Simulation summary

Q: What does HSE06 hybrid DFT give for Rb2KAu3Bi2 in R-3m (at 3 GPa) (remark: without LO-TO splitting)?
A: The highest phonon wavenumber at q = 0 (without LO–TO splitting) is 168 cm-1.

Task: estimate the HSE06+D3(BJ) result for LuHCl in R3̄m, #166.
Answer: calculated Eg 0.00 eV

Q: What does HSE06 hybrid DFT give for beta-tin in I4₁/amd, #141 (-1% axial strain in the [001] direction) (remark: without LO-TO splitting)?
A: The highest phonon wavenumber at q = 0 (without LO–TO splitting) is 127 cm-1.
In the lab, Sn (β-Sn, I41/amd) shows a highest zone-centre phonon of 126.6 cm⁻¹ (Γ5 mode, zero-pressure value of fit to pressure data, Raman spectroscopy).

Q: What does rev-vdW-DF2 give for RbAgPtF₆ in P312, #149 (remark: doubtful)?
A: The average electron effective mass is 5.05 m_0.

Q: What does SevenNet-0 (machine-learned potential) give for Mg₂La₂Ag₂SiGe₃ in C2, #5?
A: The enthalpy of formation is -0.58 eV per atom.

Q: What does r2SCAN meta-GGA give for Ag₂HgSiSe₃Te in Cm, #8 (+0.75% isotropic strain within the (001) plane)?
A: The calculated Eg is 0.23 eV.

Q: What does r2SCAN meta-GGA give for AuInTe2 in P1 (+1.6% biaxial strain in the (001) plane)?
A: The E_strain is 2.684 meV atom⁻¹ and the mean biaxial stress (tension positive) is 0.798 GPa.

Q: What does DFT (PBEsol) give for Rb₂PdOSe in Imm2, #44?
A: The S-wave velocity of the polycrystalline material is 1.522 km s⁻¹ and the θD from elastic constants is 178.0 K.

Task: estimate the r2SCAN meta-GGA result for germanium diselenide in Pa3̄, #205.
Answer: density ρ 5.050 g cm⁻³, average nearest-neighbor distance 2.532 angstrom, unit-cell parameter a 6.718 angstrom and mean bond length between the Ge site and its 6 nearest neighbours 2.844 angstrom
In experiments on GeSe2 (layered, α-GeS2 type, P21/c), the density is 4.39 g/cm³.

Task: estimate the r2SCAN+rVV10 result for H₆O₂ICl in R3m, #160.
Answer: enthalpy of formation -0.87 eV per atom

Q: What does DFT (PBEsol) give for RuIr in P3m1, #156?
A: The ρ × λ parallel to the c axis is 7.892 10⁻¹⁶ Ω m².

Task: estimate the HSE06 hybrid DFT result for CdZn₃Se₄ in P4̄m2, #115 (-0.75% isotropic strain within the (110) plane).
Answer: calculated Eg 2.01 eV
When CdZn3Se4 (alloy, F-43m) is measured, the band gap is 2.46 eV (film, 15 K, photoluminescence).

Q: What does HSE06 hybrid DFT give for Au2AgIn2Sn in P-4m2 (remark: without LO-TO splitting)?
A: The highest phonon wavenumber at q = 0 (without LO–TO splitting) is 146 cm-1.

Q: What does PET-OMat-S (machine-learned potential) give for Sr₂MnSnO₆ in I4/m, #87 (+1.2% isotropic strain within the (001) plane) (remark: without LO-TO splitting)?
A: The highest phonon wavenumber at q = 0 (without LO–TO splitting) is 686 cm-1.

Q: What does HSEsol give for rock-salt sodium fluoride (+1.5% isotropic strain within the (111) plane)?
A: The calculated Eg is 8.39 eV.
Experiment gives unstrained NaF (Fm-3m) a band gap of 11.5 eV (approximate).

Task: estimate the r2SCAN+SOC result for YTi₂Al₆ in P6/mmm, #191 (fixed YSc₂Al₆ cell).
Answer: calculated Eg 0.00 eV